Crystal & Space group & Functional & Remark & Incompressibility [GPa] & experiment \\
\hline
In₄B₂AsP₅ & Cm, no. 8 & PET-OMAD-S (machine-learned potential) & - & 81 & - \\
CuAu-ordered InGaSb2 & P-4m2 & LDA & - & 51 & - \\
AlIn₃P₂AsSb & Pmm2, no. 25 & GGA-PBE & - & 53 & - \\
NbAsO5 & P4/nmm & GGA-PBE & - & 78 & - \\
MgHfZrO₅ & Amm2, no. 38 & MACE-MPA-0 (machine-learned potential) & - & 129 & - \\
IrCoGeSi & P2₁, no. 4 & PET-OMat-S (machine-learned potential) & - & 141 & - \\
Bi₅SbSe₄Te₅ & P3m1, no. 156 & PBE+D3(BJ) & - & 39 & - \\
In3P2Sb & I-4m2 & PET-OMAD-S (machine-learned potential) & - & 54 & - \\
Na₃LiBr₃Cl & R3m, no. 160 & GGA-PBE & - & 16 & - \\
In₂SeS & R3m, no. 160 & PET-MAD-S 1.6+D3(BJ) (machine-learned potential) & - & 31 & - \\
InGa₅P₆ & Cm, no. 8 & GGA-PBEsol & - & 81 & - \\
SnSi₁₁ & Cm, no. 8 & GFN1-xTB (tight binding) & - & 81 & - \\
LaSc₂GaO₆ & R3, no. 146 & GGA-PBEsol & - & 164 & - \\
palladium & Fm-3m, no. 225 & GGA-PBEsol & - & 206 & bulk modulus = 180.8 GPa (298 K, isothermal) \\
Ge₃Si₃N₈ & R-3m, no. 166 & PET-OMat-S (machine-learned potential) & - & 251 & - \\
Mg₅ZnSi₂O₁₀ & C2/m, no. 12 & rigid-ion Morse (force field) & - & 148 & - \\
In₃Ga₂ & I4/mmm, no. 139 & PET-OMat-S (machine-learned potential) & - & 37 & - \\
Sb₈SeS₁₁ & Pm, no. 6 & MACE-MPA-0+D3(BJ) (machine-learned potential) & - & 29 & - \\
Al5PAs4 & Imm2 & GGA-PBE & - & 70 & - \\
Ni₃Bi₄ & C2/m, no. 12 & SevenNet-l3i5 (machine-learned potential) & - & 81 & - \\
GdRuPdSi₂ & I-4m2, no. 119 & SevenNet-l3i5 (machine-learned potential) & - & 145 & - \\
IrCo₂Pt & I-4m2, no. 119 & SevenNet-l3i5 (machine-learned potential) & - & 270 & - \\
CoTi & Pm-3m, no. 221 & EAM (force field) & - & 129 & bulk modulus = 154 GPa \\
Mg2Zn2SSeTe2 & Pm & PET-OMat-S (machine-learned potential) & - & 45 & - \\
TaSiC₂ & P6₃mc, no. 186 & GGA-PBEsol & - & 208 & - \\
InCu₃O₂ & R-3m, no. 166 & SevenNet-0 (machine-learned potential) & doubtful: it relaxed to a cell whose proportions differ from the given one's by over 8% & 76 & - \\
Cu₃AgCl₄ & P-43m, no. 215 & GFN1-xTB (tight binding) & - & 55 & - \\
rock-salt SrTe & Fm-3m & GGA-PBE & - & 35 & bulk modulus = 40 GPa (powder, high-pressure X-ray diffraction) \\
Ga₄AlP₅ & Imm2, no. 44 & SevenNet-l3i5 (machine-learned potential) & - & 76 & - \\
MnCo₃ & Pmmm, no. 47 & MEAM (force field) & - & 187 & - \\
cubic barium stannate & - & MACE-MPA-0+D3(BJ) (machine-learned potential) & - & 140 & bulk modulus = 146 GPa (cubic, ceramic) \\
HfSnGe₂O₈ & P-1, no. 2 & SevenNet-l3i5 (machine-learned potential) & - & 194 & - \\